Calculated properties

LuTiSbO6 in P312
functional: HISS
calculated Eg (direct): 5.499 eV

potassium silanide (KSiH3) in P21/m, on the lattice of RbSiH3
functional: HSE06
calculated Eg (direct): 3.117 eV

RbLiTl2BrCl3 in Pm
functional: HSE06
calculated Eg (direct): 4.374 eV

Mg2Y2Cu2As3P in Cm
functional: HSE06
calculated Eg (direct): 0.867 eV

InGaAl2P4 in P-42m, +0.8% uniaxial strain along [001]
functional: HSE06
calculated Eg (direct): 2.307 eV
energy relative to the unstrained structure: 1.077 meV atom⁻¹
uniaxial stress (tension positive): 0.702 GPa

MgCdSeS in Pmm2
functional: HSE06
calculated Eg (direct): 1.934 eV

InSbS3 in Cmc21, -1.2% uniaxial strain along [010]
functional: r2SCAN+D3(BJ)-ATM
calculated Eg (direct): 1.399 eV

Ga4As3Sb in P-4m2
functional: HSE06
calculated Eg (direct): 0.995 eV
measured: GaAs0.75Sb0.25 (alloy, F-43m): band gap = 1.08 eV (film, 300 K, photoemission)

chalcopyrite CuGaTe2 in I-42d, +1.5% uniaxial strain along [110]
functional: PBEsol
calculated Eg (direct): 0.299 eV
measured: unstrained CuGaTe2 (chalcopyrite, I-42d): band gap = 1.23 eV

HfAuGa in F-43m
functional: HSE06
calculated Eg (direct): 1.323 eV
Hill shear modulus: 62.31 GPa
modulus of elasticity (Hill average): 162.2 GPa
elastic constant C11: 191.9 GPa
elastic constant C12: 108.4 GPa
elastic constant C44: 81.50 GPa

InGaN2 in I-42d
functional: DD-RSH-CAM
calculated Eg (direct): 1.257 eV
measured: In0.5Ga0.5N (alloy, wurtzite, P63mc): band gap = 1.75 eV (film, 295 K, optical absorption)

Sn3Se4TeS in Cm
functional: vdW-DF3-opt2
calculated Eg (direct): 0.566 eV

RbKS in P42/mmc
functional: HSE06
calculated Eg (direct): 3.076 eV

AlGa3P4 in P3m1, +3.6% shear strain between [0001] and [1-100]
functional: r2SCAN0
calculated Eg (direct): 3.169 eV

TiZrS3Se in Cm
functional: HSE06+D3(BJ)
calculated Eg (direct): 0.776 eV
harmonic average of the effective mass of holes over crystal directions: 0.337 mₑ

K2CdSnS4 in I-42m, +0.5% biaxial strain in the (110) plane
functional: TASK
calculated Eg (direct): 3.597 eV